Computed values

Crystal; Symmetry; System; Functional; Result; experimental value
3R-WS2; R3m; sheet, 1 layer; rev-vdW-DF2; ionization potential 5.9 eV; WS2 (R3m): ionisation energy 5.74 eV (film, 1 layer)
Pt2GeSi; P4mm, #99; neutral point defect Pt_Ge, periodic cell with 32 atoms; RPBE; density of states within about 0.4 eV of the Fermi energy 0.217 states/eV per atom; -